Calculated properties

Zn3CdSO3 (Pm) by SevenNet-l3i5 (machine-learned potential) -> Hill-averaged shear modulus GH 26.47 GPa, Young's modulus (Voigt–Reuss–Hill average) 71.48 GPa, frequency of the highest optical mode at Γ in the computed cell 505.2 cm-1, mixing energy relative to CdZn3O4 and CdZn3S4 in the Amm2 structure 40.95 meV per atom
Ga2In2P3As (Cmm2), Sb replacing As, 1 in 4 by HSE06@PBE -> calculated largest energy gap near the Fermi level 1.130 eV, calculated electronic gap between occupied and empty levels 1.130 eV
TaSe2 (tantalum diselenide) (P63/mmc), Bi replacing Se, 1 in 16 by PBE+D3(BJ) -> mean density of states in a window of roughly ±0.4 eV centred on EF 0.626 states/eV per atom
V2O5, (010) film, about 12 Å thick, with Se for the outermost O by DFT (PBEsol) -> calculated lowest direct bandgap 1.100 eV
rocksalt rubidium chloride (Fm-3m), (001) surface, 13.1 Å film by vdW-DF-cx -> conduction band minimum below the vacuum level 0.53 eV; vs measured: RbCl (Fm-3m): electron affinity = 0.5 eV (film, photoelectric yield with synchrotron radiation)
AlGaInN3 (P21) by DFT (PBEsol) -> cell parameter a 5.664 angstrom, cell parameter along the b axis 5.276 angstrom, cell length c 5.669 angstrom, mass density 5.733 g cm⁻³, average distance from each atom to its closest neighbor 1.945 angstrom, interaxial angle β in the conventional cell 119.9 deg
MgSiN2 (magnesium silicon nitride) (R3m), (11-20) surface, 9.2 Å film by PBE+D3 (remark: doubtful: it includes the strain energy of another functional's geometry) -> surface energy per unit area 1.23 J/m²
NiSi (nickel monosilicide), (001) thin film, about 14 Å thick, with Pt for the outermost Ni by DFT (PBEsol) -> WF 4.70 eV
IrLi (P-6m2), (11-20) surface, 4.0 Å film by RPBE -> WF 3.49 eV
BiMg3Li4 (Im-3m) by PET-OMat-S (machine-learned potential) -> Hill-averaged shear modulus GH 17.32 GPa, Young's modulus (Voigt–Reuss–Hill average) 43.20 GPa, frequency of the highest optical mode at Γ in the computed cell 313.6 cm-1, VRH Poisson's ratio 0.247, longitudinal wave speed cL in a polycrystal 4.049 km/s, aggregate shear-wave velocity VS 2.348 km/s
PtNi2Si6 (P-3m1), (11-20) surface, 7.9 Å film by DFT (PBE) -> mean density of states in a window of roughly ±0.2 eV centred on EF 0.263 states/eV per atom
rutile hafnium oxide, (001) surface, 9.6 Å film by DFT (PBEsol) -> conduction band minimum below the vacuum level 2.07 eV; vs measured: HfO2 (phase not stated): electron affinity = 2.7 eV
L12 Pb3La, (111) surface, 5.7 Å film by DFT (PBE) (remark: doubtful) -> mean density of states in a window of roughly ±0.2 eV centred on EF 0.810 states/eV per atom
Pd2Pt2GeSi (Pmmm), neutral Pt vacancy, 24-atom cell by DFT (r2SCAN) -> mean density of states in a window of roughly ±0.4 eV centred on EF 0.327 states/eV per atom
Cu5Au (P2/m), (001) surface, 6.4 Å film by DFT (PBE) -> mean density of states in a window of roughly ±0.2 eV centred on EF 0.389 states/eV per atom
ZnMg3Se4 (R-3m) by PET-MAD-S 1.6 (machine-learned potential) -> bulk modulus K 69 GPa
alpha-Si3N4 (P31c), neutral N vacancy (site 4 of 4), 28-atom cell by DFT (LDA) -> calculated largest energy gap near the Fermi level 2.769 eV, calculated electronic gap between occupied and empty levels 0.000 eV; vs measured: undoped Si3N4 (P31c): optical gap = 5.6 eV (powder, diffuse reflectance edge)
Mg2Cd2SeTe3 (Pmmm) by DFT (r2SCAN) -> mean density of states in a window of roughly ±0.4 eV centred on EF 0.117 states/eV per atom
SnPb2I6 (P3m1) by PBE+D3(BJ) -> cell parameter a 4.525 angstrom, cell length c 20.99 angstrom
SnSi3 (P3m1) by DFT (r2SCAN) (remark: doubtful: the gap is so narrow that the bands may be crossed or inverted) -> calculated energy gap 0.14 eV
SnSSe (P63mc), isolated sheet, 2 layers by MS2 (remark: doubtful) -> conduction band minimum below the vacuum level 5.48 eV
fcc silver, (110) surface, 11.7 Å film by BLYP -> WF 3.77 eV; vs measured: work function = 4.52 eV (single crystal, (110) face, photoelectric)
VTaO5 (Pmc21) by PBE0 -> calculated energy gap 3.47 eV
Sn2Re2AsS7 (Cm), far pair by PBE+D3(BJ) (remark: doubtful) -> pair association energy (negative favors association) 0.236 eV
white tin (tin), (100) surface, 8.7 Å film by DFT (LDA) -> mean density of states in a window of roughly ±0.2 eV centred on EF 0.574 states/eV per atom
AgKSb2S4 (C2), (100) surface, 17.1 Å film by PET-OMAD-S (machine-learned potential) -> surface energy per unit area 0.07 J/m²
ferroelectric lithium niobate, (11-20) surface, 5.1 Å film by HSE06@PBE -> conduction band minimum below the vacuum level 2.29 eV; vs measured: LiNbO3 (R3c): electron affinity = 1.5 eV
cubic Ag2O (Pn-3m), (111) surface, 8.1 Å film by hybrid DFT (HSE06) -> calculated energy gap 1.53 eV; vs measured: bulk Ag2O (Pn-3m): band gap = 1.2 eV (approximate value)
RuTiCa2O6 (P4/mmm) by DFT (PBE) -> mean density of states in a window of roughly ±0.4 eV centred on EF 0.354 states/eV per atom, spin polarization P close to the Fermi level -2.33 %, maximum local spin moment 0.124 Bohr magnetons
Ti2CrN3 (Immm), (010) surface, 4.2 Å film by DFT (PBE) -> surface energy per unit area 1.08 J/m²
MoTaS2Se2 (P-6m2), neutral Se vacancy, 24-atom cell by r²SCAN+rVV10 -> mean density of states in a window of roughly ±0.4 eV centred on EF 0.410 states/eV per atom
InAl5 (C2/m) by DFT (PBE) -> atomic volume 18.4 Å^3/atom